Simulation summary

In the lab, CaSe (Fm-3m) shows a bulk modulus of 51 GPa (equation of state). At the DFT (PBEsol) level, B1 CaSe shows a bulk modulus of 52 GPa.
Measurements on CaC6 (rhombohedral, R-3m) find a bulk modulus of 119 GPa (300 K, synchrotron x-ray diffraction in diamond-anvil cell). According to MACE-MPA-0 (machine-learned potential), cubic CaC$_{6}$ [Pm$\bar{3}$m, cubic] has a bulk modulus of 271 GPa.
According to DFT (PBEsol), tetragonal Hf$_{2}$SiGeS$_{2}$ [P$\bar{4}$m2, tetragonal] has a bulk modulus of 144 GPa.
Measurements on ScN (Fm-3m) find a bulk modulus of 221 GPa (powder, synchrotron XRD in a diamond anvil cell to 53.9 GPa). According to PET-OMAD-S (machine-learned potential), cubic ScN (under 6 GPa) has a bulk modulus of 221 GPa.
At the MACE-MPA-0 (machine-learned potential) level, tetragonal Al$_{2}$TaTi [P4/mmm, tetragonal] shows a bulk modulus of 152 GPa.
Experimentally, CaS (Fm-3m) has a bulk modulus of 64 GPa (high-pressure equation of state). According to PET-OMAD-S (machine-learned potential), rock-salt CaS (under 1 GPa) has a bulk modulus of 62 GPa.
At the DFT (PBEsol) level, tetragonal AlCo$_{2}$Nb [P4/mmm, tetragonal] shows a bulk modulus of 210 GPa.
At the DFT (PBEsol) level, trigonal MoWHfC$_{3}$ [P3m1, trigonal] shows a bulk modulus of 330 GPa.
According to DFT (PBEsol), rock-salt ScS [Fm$\bar{3}$m, cubic] has a bulk modulus of 111 GPa.
At the DFT (PBEsol) level, tetragonal AlGa$_{2}$PAs$_{2}$ [I$\bar{4}$m2, tetragonal] shows a bulk modulus of 75 GPa.
According to rev-vdW-DF2, Ge2STe [R3m] has a bulk modulus of 39 GPa.
In experiments on CaTe (Fm-3m), the bulk modulus is 42 GPa (powder). According to DFT-LDA, rock-salt CaTe [Fm$\bar{3}$m, cubic] has a bulk modulus of 45 GPa.
As measured, SnTe (Fm-3m) has a bulk modulus of 43.3 GPa (cubic, single crystal, 250 K, from single-crystal elastic constants). At the DFT (PBEsol) level, β-SnTe shows a bulk modulus of 49 GPa.
As measured, Ge (diamond structure, Fd-3m) has a bulk modulus of 77 GPa (single crystal). According to DFT (PBEsol), hexagonal-diamond Ge has a bulk modulus of 66 GPa.
According to DFT (PBEsol), tetragonal Li$_{2}$YB$_{2}$C [I4/mmm, tetragonal] has a bulk modulus of 82 GPa.
At the DFT (PBEsol) level, Ag2InAu [P4/mmm] shows a bulk modulus of 115 GPa.
According to PET-OMAD-S (machine-learned potential), orthorhombic CdCl$_{2}$ [Pnnm, orthorhombic] (keeping the CaCl$_{2}$ lattice) has a bulk modulus of 16 GPa.
Experiment gives CaO (Fm-3m) a bulk modulus of 110 GPa (NaCl type). At the DFT (PBE) level, rock-salt CaO [Fm-3m] shows a bulk modulus of 106 GPa.
At the DFT (PBEsol) level, Ga3P2As [I-4m2] shows a bulk modulus of 79 GPa.
In the lab, Be (P63/mmc) shows a bulk modulus of 110 GPa (hcp). At the DFT (PBEsol) level, hexagonal Be [P6$_{3}$/mmc, hexagonal] shows a bulk modulus of 124 GPa.
At the MACE-MPA-0 (machine-learned potential) level, Ti2TaNbC4 [P4/mmm] shows a bulk modulus of 308 GPa.
At the PET-OMAD-S (machine-learned potential) level, Zr3ScN4 [Pm-3m] shows a bulk modulus of 237 GPa.
According to DFT (PBEsol), tetragonal PtRhCu$_{2}$ [P4mm, tetragonal] has a bulk modulus of 221 GPa.
According to DFT (PBEsol), RuCuAl [F-43m] has a bulk modulus of 160 GPa.